Computed values

HSE06 gives Mn3Si [P63/mmc, No. 194] (remark: not the ground state) a computed electronic band gap of 0.00 eV. Measurements on Mn3Si (Fm-3m) find a band gap of 0 eV (a metal, no gap).
PBEsol gives alpha-CaH2 a G_VRH of 35.02 GPa, a VRH-averaged elastic modulus E of 85.23 GPa, a Poisson's ratio from the Hill-averaged bulk and shear moduli of 0.217, a polycrystalline longitudinal sound velocity of 6.892 km s⁻¹ and a speed of sound (shear waves, polycrystal) of 4.143 km s⁻¹.
LDA predicts that C40 VSi2 [P6222] has an average DOS within approximately ±0.2 eV of the Fermi level of 0.584 states/eV per atom.
PBEsol predicts that CuIrTi2Hf2 [P4/mmm, No. 123] ((001) biaxial strain, ε = -1.2%) has a cell volume per atom of 16.4 Å³/atom.
PBEsol gives AuNb5 [C2/m, No. 12] a cell volume per atom of 17.5 Å³/atom.
HSE06 predicts that Pb2CaSrS4 [Imma, No. 74] has a computed electronic band gap of 2.84 eV.
TASK gives alpha-GaAgO2 [R-3m, No. 166] (-0.8% uniaxial deformation along [0001]) a conduction-band effective mass of 0.39 m_0.
PBEsol+DMFT predicts that PbAlMn [P4/nmm, No. 129] has a maximum long-time d-shell magnetic moment in the paramagnetic phase of 2.460 μ_B and a largest instantaneous d-shell moment m_inst of 2.918 μ_B.
HSE06+D3 predicts that SnZr2S6 [P-3m1, No. 164] ((0001) biaxial strain, ε = -2.4%) has a computed minimum vertical band gap of 2.281 eV, a m_h* (harmonic average over directions) of 0.391 m_0, a strain energy per atom of 14.60 meV atom⁻¹ and a mean in-plane normal stress in the tension-positive convention of -4.266 GPa.
r2SCAN gives Al2Ga2AsSb3 [Fmm2, No. 42] (Aem2 ordering) a formation energy per atom of -0.30 eV/atom.
rev-vdW-DF2 predicts that ZrSeTe [C2/m, No. 12] (+1.6% uniaxial deformation along [010]) has an average DOS within approximately ±0.2 eV of the Fermi level of 0.162 states/eV per atom, a strain energy per atom of 1.510 meV atom⁻¹ and a longitudinal stress in uniaxial tension (+) or compression (−) of 1.167 GPa.
LDA gives GaNF [C2/m, No. 12] a conduction-band effective mass of 1.27 m_0.
PBEsol+DMFT predicts that AlPt2Mn [Cmmm, No. 65] ((010) biaxial strain, ε = +1%) (remark: not the ground state) has a maximum long-time d-shell magnetic moment in the paramagnetic phase of 3.757 μ_B and a largest instantaneous d-shell moment m_inst of 3.876 μ_B.
PET-OMat-S (machine-learned potential) predicts that PdPt2CoSi4 [Pm, No. 6] has a cell volume per atom of 14.3 Å³/atom.
HISS predicts that MnZn2PN4 [Amm2, No. 38] has a cell volume per atom of 10.6 Å³/atom.
revTPSS predicts that PtCo2Ni2Si10 [R3m] (remark: doubtful: it includes the strain energy of another functional's geometry) has a formation energy per atom of -0.49 eV/atom.
PET-OMat-S (machine-learned potential) predicts that TaGaO4 [C2/m, No. 12] has a G_VRH of 63.13 GPa, a VRH-averaged elastic modulus E of 168.8 GPa, a Poisson's ratio from the Hill-averaged bulk and shear moduli of 0.337, a polycrystalline longitudinal sound velocity of 6.166 km s⁻¹, a speed of sound (shear waves, polycrystal) of 3.057 km s⁻¹ and an elastic-constant Debye temperature T_D of 435.6 K.
r2SCAN predicts that NbMoC2 [P-62m] has a lattice parameter a of 5.160 Å, a unit cell dimension c of 5.693 Å, a ρ_calc of 8.080 g cm⁻³ and a mean distance to the closest neighbouring atom of 2.225 Å.
r2SCAN gives Pd12V2TiHf [I4/mmm, No. 139] (remark: doubtful: the average over energy may be far from the value at the Fermi level itself, and can even change the other way) a spin polarization P close to the Fermi level of 62.55 %.
SevenNet-0 (machine-learned potential) gives TaPb2ScO6 [P4/mbm, No. 127] (-1% uniaxial deformation along [100]) a strain energy per atom of 0.773 meV atom⁻¹ and a longitudinal stress in uniaxial tension (+) or compression (−) of -1.804 GPa.
HSE06 predicts that Ge2SnS2Te [P3m1, No. 156] has a computed electronic band gap of 0.57 eV.
r2SCAN gives Ti4Bi2NaRbO12 [Amm2, No. 38] (remark: doubtful) a m_h* (harmonic average over directions) of 1.509 m_0.
r2SCAN+D3(BJ) gives ReVMo2S8 [Imm2, No. 44] ((010) biaxial strain, ε = -1.2%) a lattice parameter a of 3.103 Å, a b-axis length of 24.68 Å, a unit cell dimension c of 5.384 Å, a ρ_calc of 5.521 g cm⁻³, a mean distance to the closest neighbouring atom of 2.362 Å and a shortest Re–X distance (X in the first shell) of 2.361 Å.
PBEsol gives Pt6MnFe5 [Immm, No. 71] (remark: not the ground state) a magnetic moment per atom of 1.64 μB per atom.